{"compound": "L21 Rh2MnGe", "method": "revPBE", "formation energy per atom [eV atom⁻¹]": -0.45}
{"compound": "AlB2-type MgB2", "space_group": "P6/mmm", "method": "r2SCAN+D3", "c33 [GPa]": 287, "c44 [GPa]": 80.4, "c66 [GPa]": 203}
{"compound": "cubic RuSe2", "method": "AM05", "formation energy per atom [eV atom⁻¹]": -0.46, "measured": "formation enthalpy -38.6 kcal/mol (298 K)"}
{"compound": "cubic BSb", "space_group": "#216", "system": "r²SCAN-relaxed geometry", "method": "DD-RSH-CAM with spin-orbit coupling", "computed minimum direct band gap [eV]": 3.15}
{"compound": "orthorhombic CsYZnSe3", "space_group": "#63", "method": "PBEsol", "volume [Å^3/atom]": 29.1, "measured": "volume 29.82 Å³/atom (153 K, diffraction)"}
{"compound": "tetragonal CsO2", "space_group": "#139", "method": "r2SCANh", "O spin moment [μ_B]": 0.31}
{"compound": "szomolnokite (FeSO4·H2O)", "space_group": "#15", "method": "r2SCAN+D4", "c33 [GPa]": 72.1, "c44 [GPa]": 25.0, "c66 [GPa]": 28.3}
{"compound": "orthorhombic NiNb2O6", "space_group": "#60", "method": "HSE06", "Ni spin moment [μ_B]": 1.72}
{"compound": "rhombohedral Cr2(SO4)3", "space_group": "#148", "method": "rev-vdW-DF2", "volume [Å^3/atom]": 12.4, "measured": "volume 12.30 Å³/atom (diffraction)"}
{"compound": "monoclinic CuMnO2", "space_group": "#12", "method": "revTPSS", "unit cell dimension a [Å]": 5.519, "unit-cell edge length b [Å]": 2.867, "lattice parameter c [Å]": 5.899, "unit cell parameter beta [degrees]": 103.14, "measured": "a = 5.592, b = 2.883, c = 5.892 Å (on the paper's own axes)"}
{"compound": "orthorhombic KY(TeO3)2", "space_group": "#62", "method": "PBE+D3", "formation energy per atom [eV atom⁻¹]": -1.93}
{"compound": "orthorhombic CsBi3Se5", "space_group": "#62", "system": "geometry optimized at the r²SCAN+rVV10 level", "method": "CAM-B3LYP", "computed bandgap [eV]": 3.78}
{"compound": "chalcopyrite CuGaS2", "space_group": "#122", "method": "r2SCANh", "high-frequency dielectric constant": 6.65, "measured": "electronic permittivity 6.15 (chalcopyrite)"}
{"compound": "orthorhombic Ba2TiGe2O8", "space_group": "#35", "method": "HSE06+D3", "volume [Å^3/atom]": 15.4, "measured": "volume 15.61 Å³/atom (diffraction)"}
{"compound": "cubic SrTiO3", "space_group": "Pm-3m", "method": "vdW-DF2", "unit cell dimension a [Å]": 3.992, "measured": "a = 3.905 Å"}
{"compound": "tetragonal Cd12Ge17B8O58", "space_group": "#81", "system": "r²SCAN-relaxed geometry", "method": "HISS", "computed minimum direct band gap [eV]": 5.03}
{"compound": "zincblende InP", "method": "PBEsol", "high-frequency dielectric constant": 11.6, "measured": "electronic permittivity 9.61 (zincblende, from oscillator fit, infrared reflectance)"}
{"compound": "CaFe4Sb12 skutterudite", "method": "HSEsol", "formation energy per atom [eV atom⁻¹]": -0.07}
{"compound": "chalcopyrite CuAlTe2", "method": "HSE06", "computed minimum direct band gap [eV]": 2.22, "measured": "band gap 2.06 eV"}
{"compound": "cubic Ce3Pd3Bi4", "space_group": "#220", "method": "LAK", "volume [Å^3/atom]": 26.9}
{"compound": "BaIrO3", "space_group": "Pm-3m", "method": "MS2", "vL [km s⁻¹]": 5.46, "speed of sound (shear) [km s⁻¹]": 2.88, "ΘD [K]": 408, "measured": "BaIrO3 (3C): Debye temperature 335 K (calorimetric, low-temperature specific heat)"}
{"compound": "InF3", "space_group": "R-3c", "system": "on the r2SCAN structure", "method": "AFQMC", "cohesive energy [eV atom⁻¹]": 4.04, "measured": "cohesive energy 4.31 eV per atom (heats of formation)"}
{"compound": "monoclinic Na7Co2O6", "space_group": "#15", "method": "vdW-DF2", "remark": "in its own antiferromagnetic order", "magnetic moment [μB per atom]": 0.00}
{"compound": "cubic KB6", "space_group": "#221", "method": "rVV10", "unit cell dimension a [Å]": 4.213, "measured": "a = 4.232 Å"}